Calculated properties

r2SCAN gives orthorhombic CuGeO3 (Pmma) a volume per atom of 12 A^3/atom. As measured, CuGeO3 (Pmma) has a volume of 11.98 Å³/atom (diffraction). r2SCAN+rVV10 gives KTlCS3 (Cc) a volume per atom of 24 A^3/atom. r2SCAN gives CuMg2P2N5 (#36) a volume per atom of 11 A^3/atom. r2SCAN predicts that Sc7Hg4B12 (#187) has a volume per atom of 13 A^3/atom.